DFT results

Within PBEsol, Ba2LaNbO6 (space group C2/m) (-1.2% biaxial strain in the (001) plane) (remark: without LO-TO splitting) is found to have a maximum zone-center phonon frequency (no LO-TO splitting) of 759 cm^-1.
Within MACE-MPA-0 (machine-learned potential), MgCd4Te5 (space group Imm2) (remark: without LO-TO splitting) is found to have a maximum zone-center phonon frequency (no LO-TO splitting) of 225 cm^-1.
Within PBE, NiCuZn2 (space group Pmmm) (+2.4% biaxial strain in the (010) plane, other dimensions held) (remark: without LO-TO splitting) is found to have a maximum zone-center phonon frequency (no LO-TO splitting) of 206 cm^-1.
Within PBEsol, TaSbO5 (space group Cmmm, No. 65) (remark: without LO-TO splitting) is found to have a maximum zone-center phonon frequency (no LO-TO splitting) of 1013 cm^-1.
Within PBEsol, alpha-lithium gallate (ε_[11-20] = +2.4%, uniaxial) (remark: without LO-TO splitting) is found to have a maximum zone-center phonon frequency (no LO-TO splitting) of 559 cm^-1.
MgCu3O4 (space group Amm2) was studied in MACE-MPA-0 (machine-learned potential) (remark: without LO-TO splitting), where its maximum zone-center phonon frequency (no LO-TO splitting) equals 560 cm^-1.
MoSTe (space group R3m, No. 160) (ε_[1-100] = +1%, uniaxial) was studied in r2SCAN+D3(BJ) (remark: without LO-TO splitting), where its maximum zone-center phonon frequency (no LO-TO splitting) equals 417 cm^-1.
Within PBEsol, rocksalt yttrium antimonide (remark: without LO-TO splitting) is found to have a maximum zone-center phonon frequency (no LO-TO splitting) of 169 cm^-1.
Within SevenNet-0 (machine-learned potential), Ba2Hf2O5S (space group I4/mmm, No. 139) (remark: without LO-TO splitting) is found to have a maximum zone-center phonon frequency (no LO-TO splitting) of 692 cm^-1.
Within PBEsol, TlBiO3 (space group Pbcm, No. 57) (with the lattice vectors of TlVO3) (remark: without LO-TO splitting) is found to have a maximum zone-center phonon frequency (no LO-TO splitting) of 533 cm^-1.
Within PBEsol, alpha-aluminum hydride ((10-10) biaxial strain, ε = -2.25%) (remark: without LO-TO splitting) is found to have a maximum zone-center phonon frequency (no LO-TO splitting) of 1962 cm^-1.
Within MACE-MPA-0+D3(BJ) (machine-learned potential), an atomically thin sheet of cadmium chloride (CdCl2) (remark: without LO-TO splitting) is found to have a maximum zone-center phonon frequency (no LO-TO splitting) of 212 cm^-1.
Within PET-OMat-S (machine-learned potential), Sr2CdTeS6 (space group I4/m) (remark: without LO-TO splitting) is found to have a maximum zone-center phonon frequency (no LO-TO splitting) of 240 cm^-1.
Within PBEsol, Pb2HfTiO6 (space group R3m) (remark: without LO-TO splitting) is found to have a maximum zone-center phonon frequency (no LO-TO splitting) of 809 cm^-1.
Within PBEsol, ordered HgSe0.5Te0.5 (space group P-4m2, No. 115) (remark: without LO-TO splitting) is found to have a maximum zone-center phonon frequency (no LO-TO splitting) of 150 cm^-1.
Within CHGNet 0.3.0 (machine-learned potential), LiMg7 (space group P-6m2, No. 187) ((0001) biaxial strain, ε = +1%) (remark: without LO-TO splitting) is found to have a maximum zone-center phonon frequency (no LO-TO splitting) of 228 cm^-1.
Within PET-MAD-S 1.6+D3(BJ) (machine-learned potential), TiPtS4 (space group P2/m, No. 10) (remark: without LO-TO splitting) is found to have a maximum zone-center phonon frequency (no LO-TO splitting) of 360 cm^-1.
RhSn (space group P63/mmc, No. 194) was studied in PBE (remark: without LO-TO splitting), where its maximum zone-center phonon frequency (no LO-TO splitting) equals 196 cm^-1.
Within rVV10, ordered W0.5Mo0.5O3 (space group Pm, No. 6) (+2.4% strain along [010], no Poisson relaxation) (remark: without LO-TO splitting) is found to have a maximum zone-center phonon frequency (no LO-TO splitting) of 999 cm^-1.
Cd2Zn3S3Se2 (space group R3m, No. 160) was studied in PET-MAD-S 1.6 (machine-learned potential) (remark: without LO-TO splitting), where its maximum zone-center phonon frequency (no LO-TO splitting) equals 339 cm^-1.
Within PET-OMAD-S (machine-learned potential), cubic lanthanum aluminate (space group Pm-3m, No. 221) (ε_[111] = +3%, uniaxial) (remark: without LO-TO splitting) is found to have a maximum zone-center phonon frequency (no LO-TO splitting) of 636 cm^-1.
Measurements on CuCNS (3-layer polytype, R3m) find a highest zone-centre phonon of 2173 cm⁻¹ (powder, Raman). beta-CuCNS (space group P63mc, No. 186) was studied in PBE (remark: without LO-TO splitting), where its maximum zone-center phonon frequency (no LO-TO splitting) equals 2151 cm^-1.
HfSnSi2O8 (space group I-4m2, No. 119) ((001) biaxial strain, ε = -3.6%) was studied in PBE (remark: without LO-TO splitting), where its maximum zone-center phonon frequency (no LO-TO splitting) equals 1030 cm^-1.
Within PET-MAD-S 1.6 (machine-learned potential), TiVGe2 (space group R-3m, No. 166) (remark: without LO-TO splitting) is found to have a maximum zone-center phonon frequency (no LO-TO splitting) of 311 cm^-1.